Computed values

| compound | space group | theory | remark | result | expt. |
|---|---|---|---|---|---|
| Ca₂Ni₃Mn₂O₁₂ | P-1 | r2SCAN+U | - | largest atomic moment 2.51 μB; magnetisation 0.00 T; lead of parallel spins over the best other order -4 meV per magnetic atom | - |
| GdAc₂O₄Br | P4/mmm | r2SCAN+rVV10 | the magnetic order is undecided | largest atomic moment 6.91 μB; magnetisation 0.51 T; lead of parallel spins over the best other order 0.0 meV per magnetic atom | - |
| NaFeWO5 | P212121 | r2SCAN+rVV10 | - | largest atomic moment 3.49 μB; magnetisation 0.00 T; lead of parallel spins over the best other order -308.3 meV per magnetic atom | - |
| Li₄Mn₂Sb₃ | Cmc2₁ | DFT (r2SCAN) | - | largest atomic moment 4.20 μB; magnetisation 0.55 T; size of the spin polarisation at Fermi level 100 %; lead of parallel spins over the best other order 14 meV per magnetic atom | - |
| Sr₂La₂Fe₄O₁₁ | Amm2 | PBE+U | - | largest atomic moment 3.76 μB; magnetisation 0.00 T; lead of parallel spins over the best other order -325 meV per magnetic atom | - |
| Li₃MgNi₄O₈ | P-1 | DFT (r2SCAN) | - | largest atomic moment 1.56 μB; magnetisation 0.09 T; lead of parallel spins over the best other order -73 meV per magnetic atom | - |
| Ba₃Gd₄O₉ | R3 | DFT-PBE | - | largest atomic moment 6.77 μB; magnetisation 0.00 T; lead of parallel spins over the best other order -4 meV per magnetic atom | - |
| AgNiCl₄ | P2/m | r2SCAN+U+rVV10 | - | largest atomic moment 1.68 μB; magnetisation 0.00 T; lead of parallel spins over the best other order -3 meV per magnetic atom | - |
| RuTcCl₆ | P-31m | r2SCAN+rVV10 | - | largest atomic moment 1.78 μB; magnetisation 0.00 T; lead of parallel spins over the best other order -121 meV per magnetic atom | - |
| Ba₂TiMoO₆ | I4/mmm | r2SCAN+U | - | largest atomic moment 1.05 μB; magnetisation 0.00 T; lead of parallel spins over the best other order -65 meV per magnetic atom | - |
| RbGdTeS | Pmmn | hybrid DFT (HSE06) | - | largest atomic moment 7.00 μB; magnetisation 0.00 T; lead of parallel spins over the best other order -1 meV per magnetic atom | - |
| potassium tetrachlorochromate(II) | P4/mmm | r2SCAN+rVV10 | - | largest atomic moment 3.31 μB; magnetisation 0.00 T; lead of parallel spins over the best other order -38 meV per magnetic atom | - |
| Li₄Mn₂P₃ | C222 | DFT (r2SCAN) | - | largest atomic moment 3.76 μB | - |
| LiFeO2 | I-42d | PBE+U | - | largest atomic moment 3.59 μB; magnetisation 0.00 T; lead of parallel spins over the best other order -334 meV per magnetic atom | LiFeO2 (tetragonal, I41/amd): ordered moment = 4.5 μB (for Fe, 77 K) |
| BiU₂N₂ | I4/mmm | r2SCAN+rVV10 | - | largest atomic moment 1.38 μB; magnetisation 0.37 T; size of the spin polarisation at Fermi level 80 %; lead of parallel spins over the best other order 16 meV per magnetic atom | - |
| MnOsO4 | I41md | r2SCAN+U | - | largest atomic moment 3.42 μB; magnetisation 0.00 T; size of the spin polarisation at Fermi level 0.0 % | - |
| Pm₂Ac₃AsS₃ | P3m1 | DFT (r2SCAN) | 4f moments left out; the magnetic order is undecided | largest atomic moment 0.16 μB; magnetisation 0.06 T; size of the spin polarisation at Fermi level 5 %; lead of parallel spins over the best other order -1 meV per magnetic atom | - |
| Rb₂ZnCrF₆ | P4/mmm | hybrid DFT (HSE06) | - | largest atomic moment 3.21 μB; magnetisation 0.00 T; lead of parallel spins over the best other order -5 meV per magnetic atom | - |
| V₂MnRu₄Sn | P4/mmm | DFT (r2SCAN) | - | largest atomic moment 3.96 μB; magnetisation 0.00 T; size of the spin polarisation at Fermi level 0.0 %; lead of parallel spins over the best other order -36 meV per magnetic atom | - |
| CsTc₂As₂ | I4/mmm | DFT (r2SCAN) | the magnetic order is undecided | largest atomic moment 0.53 μB; magnetisation 0.11 T; size of the spin polarisation at Fermi level 3 %; lead of parallel spins over the best other order 0.0 meV per magnetic atom | - |
| Mo(OH)3 | P1 | r2SCAN+rVV10 | - | largest atomic moment 0.93 μB; magnetisation 0.00 T | - |
| Tl2MnO3 | P1 | r2SCAN+U | - | largest atomic moment 2.56 μB; magnetisation 0.00 T; lead of parallel spins over the best other order -65.3 meV per magnetic atom | - |
| EuAu₅ | P6/mmm | DFT (r2SCAN) | - | largest atomic moment 6.86 μB; magnetisation 0.66 T; size of the spin polarisation at Fermi level 31 %; lead of parallel spins over the best other order 6 meV per magnetic atom | ordered moment = 7 μB (single crystal, for Eu, 2 K, saturation magnetisation), saturation moment per atom = 1.167 μB (single crystal, 2 K, saturation magnetisation) |
| EuCrReB₆ | Imm2 | DFT-PBE | - | largest atomic moment 6.45 μB; magnetisation 0.81 T; size of the spin polarisation at Fermi level 29 %; lead of parallel spins over the best other order 2 meV per magnetic atom | - |